Calculated properties

| crystal | symmetry | system | measured | theory | remark | result |
|---|---|---|---|---|---|---|
| rhombohedral Ga6AlSb7 | R3m | - | - | RS-DDH | - | calculated bandgap 0.53 eV |
| trigonal Mg3AuCu2 | P-3m1 | - | - | HSE06 | doubtful: it includes the strain energy of another functional's geometry | formation energy from the elements -0.28 eV per atom |
| monoclinic BePbSn2Te4 | P2/m | - | - | PET-OMAD-S (machine-learned potential) | - | wavenumber of the lowest-lying optical phonon at the Brillouin zone centre (negative if imaginary) -164.4 cm-1 |
| CdHg5S4Te2 | P3m1 | +2% uniaxial strain along [11-20] | - | r2SCAN | - | ⟨ε⊥⟩ -0.751 % |
| HfGe3Si2N8 | R3m | - | - | r2SCAN | - | mean atomic volume 10.0 Å³/atom |
| hexagonal La2O3 | P-3m1 | sheared by +1.2% between the [0001] and [11-20] axes | - | r2SCAN | - | energy difference ΔE with respect to the unstrained lattice 0.457 meV/atom; σ_shear 0.761 GPa |
| ZrSe5 | Cmcm | - | - | PET-OMAD-S+D3(BJ) (machine-learned potential) | - | mean atomic volume 23.5 Å³/atom |
| monoclinic In3Al2GaP6 | C2/m | - | - | PBEsol | - | bulk modulus K 93 GPa |
| tetragonal Pd3CoAg2 | P4/mmm | - | - | HSE06 | - | calculated bandgap 0.00 eV |
| tetragonal Au8Sn | I4/mmm | - | - | PBEsol | - | formation energy from the elements -0.02 eV per atom |
| monoclinic W2MoC2Si | Cm | - | - | PBEsol | - | bulk resistivity at room temperature 30.5 μΩ cm |
| hexagonal Ni6InSb | P-6m2 | - | - | PBEsol | - | wavenumber of the lowest-lying optical phonon at the Brillouin zone centre (negative if imaginary) 101.5 cm-1; phonon-limited in-plane resistivity ρab at 300 K 18.21 μΩ cm; ρph(300 K) along c 8.541 μΩ cm; EPC constant λ 0.163; electron mean free path at 300 K 11.02 nm |
| monoclinic La3YIn2Se3S3 | Cm | - | - | HSE06 | - | electronic density of states near the Fermi level (within about 0.4 eV) 0.340 states/eV per atom |
| monoclinic SnPbGe3Si3 | Pm | ε_biax = -2% in the (001) plane | - | r2SCAN | - | longest Pb bond length in the first coordination shell 2.808 Å; strain perpendicular to the (001) plane 1.196 % |
| tetragonal CdSn4Te5 | I4 | - | - | HSE06 | doubtful: it includes the strain energy of another functional's geometry | formation energy from the elements -0.29 eV per atom |
| orthorhombic Pt2PdSi | Fmmm | at the lattice parameters of Pt2PdAl | - | r2SCAN | - | electronic density of states near the Fermi level (within about 0.2 eV) 0.235 states/eV per atom |
| monoclinic Cs2KCo3Se6 | C2/m | +2.4% biaxial strain in (100), no Poisson relaxation | - | PBEsol | - | wavenumber of the lowest-lying optical phonon at the Brillouin zone centre (negative if imaginary) 35.04 cm-1 |
| Cu2ZnSnSe4 | I-42m | - | Cu2ZnSnSe4 (I-4): formation enthalpy -0.5079 eV/atom (calorimetry of direct synthesis from the elements) | vdW-DF-cx | doubtful: it includes the strain energy of another functional's geometry | formation energy from the elements -0.28 eV per atom |
| cubic LiHfRhPb | F-43m | - | - | r2SCAN | - | mean κ_lat (T = 300 K) 7.271 W/(m·K); mean κ_lat of the monoisotopic crystal at T = 300 K 7.342 W/(m·K) |
| rhombohedral Mg2NBr | R-3m | - | - | PET-OMat-S+D3(BJ) (machine-learned potential) | - | bulk modulus K 83 GPa |
| orthorhombic HfTa3Si2 | Fmm2 | - | - | PET-OMat-S (machine-learned potential) | without LO-TO splitting | highest optical phonon frequency at Γ 398 cm-1 |
| rhombohedral Ti2V3Cr | R-3m | - | - | HSE06 | - | wavenumber of the lowest-lying optical phonon at the Brillouin zone centre (negative if imaginary) 111.6 cm-1 |
| hexagonal ScZrAg4Ga2 | P-6m2 | - | - | PBEsol | - | bulk modulus K 105 GPa |
| orthorhombic Sc2AlN3 | Immm | under 2 GPa pressure | - | PBEsol | - | mean atomic volume 10.2 Å³/atom |